According to r2SCAN, BaCoSi2 (001) [Pmmn, #59] (without spin polarization) has a work function Φ of 1.5 eV. According to r2SCAN, the (100) surface of YFe2GaC [Cmcm] has a work function Φ of 3.9 eV. At the r2SCAN level, As3MgRh6Si (11-21) [P-6m2, #187] shows an E_surf of 1.5 J m-2. According to HSE06, BCsF4 [Pnma, #62] has a theoretical direct gap E_g^dir of 10.26 eV. Experiment gives Fe3Pd (Pm-3m) a volume of 13.91 Å³/atom (diffraction). According to r2SCAN, Fe3Pd [Fm-3m, #225] has an average volume per atom of 13 Å3/atom. According to HSE06+D3, Rb2ZnGeTe4 [I-42m] has a theoretical direct gap E_g^dir of 1.51 eV, a theoretical energy gap including spin-orbit interaction of 0.85 eV, a theoretical density of 5.40 g/cc and an energy relative to competing phases of -23 meV atom⁻¹. At the r2SCAN level, BaGa3Zn (110) [I4mm, #107] shows a work function Φ of 3.0 eV. According to r²SCAN+rVV10, CrGa11Se30 [P1, #1] has a theoretical VBM–CBM gap of 0.8 eV. At the r²SCAN+U level, Bi2Fe4O9 [Pbam, #55] shows a noncollinear (NCL) energy gain ΔE vs. the lowest collinear (CL) state of 5.5 meV per magnetic atom, a non-collinear energy gain ΔE at fixed cell and atomic positions of 6.5 meV per magnetic atom, an energy lowering from the most stable planar or collinear to a non-coplanar spin structure of 0.0 meV per magnetic atom, an energy gain of the lowest magnetic state found (collinear or noncollinear) over the trial's own order of 5.5 meV per magnetic atom, a m_net per magnetic atom (spins free to rotate) of 0.00 Bohr magnetons and a μ₀M (noncollinearity allowed) of 0.00 T. At the r2SCAN level, W24Mo7Sb [Fm-3m] shows a formation energy of 0.1 eV per atom. According to r²SCAN+rVV10, pyrochlore O7Pb2Ta2 [Fd-3m, #227] has a theoretical density of 9.64 g/cc, an energy relative to competing phases of 63 meV atom⁻¹ and a cohesive energy of 6.36 eV per atom. According to r²SCAN+U, Ba7O48TeW16 [P1, #1] has a theoretical density of 7.18 g/cc and an energy relative to competing phases of 116 meV atom⁻¹. At the LDA level, RhSnTh [P-62m, #189] shows a theoretical VBM–CBM gap of 0.0 eV. According to r2SCAN, a neutral Co vacancy in CoMoPt2 [P4/mmm, #123] has a change in net spin moment caused by a single vacancy of 3.43 Bohr magnetons. According to a learned potential, quasi-harmonic to first order, on a structure that the potential relaxed and DFT didn't, C8TaTi7 [Fm-3m, #225] has an average linear thermal expansion coefficient at 300 K (machine-learning potential) of 5.3 ppm/K, an average linear CTE (300–1000 K, MLIP) of 6.8 ppm/K, a Grüneisen γ (300 K, ML potential) of 1.56, a (∂P/∂T)_V at 300 K from a machine-learned interatomic potential of 4.30 MPa/K, a linear thermal expansion coefficient along the a axis at 300 K from a machine-learning potential of 5.3 ppm/K and a MLIP-predicted axial thermal expansion coefficient α_b at 300 K of 5.3 ppm/K. According to r2SCAN, Ag2Si2Sm [I4/mmm, #139] has a theoretical density of 7.47 g/cc, an energy relative to competing phases of -24 meV atom⁻¹ and a DOS at the Fermi level of 0.20 per eV per atom. According to r2SCAN, Ni7Si (111) [Fm-3m, #225] has an E_surf of 2.0 J m-2. At the r2SCAN level, Au5MgSr [I-4m2, #119] shows a bulk modulus B of 94 GPa. At the r²SCAN+rVV10 level, a Hg interstitial in Cd4HgTe5 [R3m, #160] shows a binding energy for single-Hg insertion of -1.38 eV, an effective volume of one added mercury atom of 25.9 Å^3 and a Hg-induced change in net cell magnetic moment (one atom added) of 0.00 Bohr magnetons. At the HSE06 level, Lu12O28OsTa3 [C2, #5] shows a theoretical VBM–CBM gap of 2.7 eV. At the r2SCAN level, Al2Ca3Ge2 [Immm, #71] shows an average energy of a set of vacancies of 1.63 eV. According to DD-RSH-CAM with spin-orbit coupling, AgCd2AlSe4 [I-42m] has a theoretical bandgap difference (lowest direct − fundamental, DD-RSH-CAM) of 0.00 eV. At the G₀W₀@r²SCAN (with r²SCAN's spin-orbit coupling added) level, tetragonal HfO2 shows a theoretical direct QP gap (G₀W₀+SOC) of 6.86 eV and a theoretical G0W0+SOC direct–fundamental gap difference of 0.08 eV. At the r²SCAN+rVV10 level, hcp Lu shows a total magnetic moment per atom of 0.6 μB per atom.